Compound & Symmetry & Case & Theory & Volume [Å³/atom] & experiment \\
\hline
zinc(II) sulfide & P6₃/mmc & - & DFT (PBE) & 16.7 & ZnS (16-layer polytype, P63mc): volume 19.78 Å³/atom (diffraction) \\
Al₂GaInN₄ & P3m1 & - & DFT (PBEsol) & 11.9 & - \\
NbSi₆Ta₂ & C222 & (001) biaxial strain, ε = +1.5% & CHGNet 0.3.0 (machine-learned potential) & 15.0 & - \\
Sb₄SeTe₅ & Cm & pressurized to 2 GPa & PBE+D3(BJ) & 28.5 & - \\
GeHfSi₇Ti₇ & Pm & pressurized to 3 GPa & DFT (PBEsol) & 14.7 & - \\
AlIn₃P₄ & P-43m & (001) biaxial strain, ε = +2.4% & SevenNet-0 (machine-learned potential) & 25.5 & - \\
Ba2SrPbHf4O12 & I4/mmm & -2.4% uniaxial strain along [100] & DFT (r2SCAN) & 14.0 & - \\
Ge₇Si₃ & R3m & - & PET-OMat-S (machine-learned potential) & 22.7 & - \\
Ta8Nb2B5 & C2/m & - & SevenNet-0 (machine-learned potential) & 15.0 & - \\
AsMg₃Sb & Cmme & pressurized to 1.5 GPa & DFT (PBEsol) & 25.1 & - \\
Pb₄SnTe₅ & C2/m & - & MACE-MPA-0 (machine-learned potential) & 34.9 & - \\
ZrHfSi2 & P21/m & - & PET-MAD-S 1.6 (machine-learned potential) & 17.3 & - \\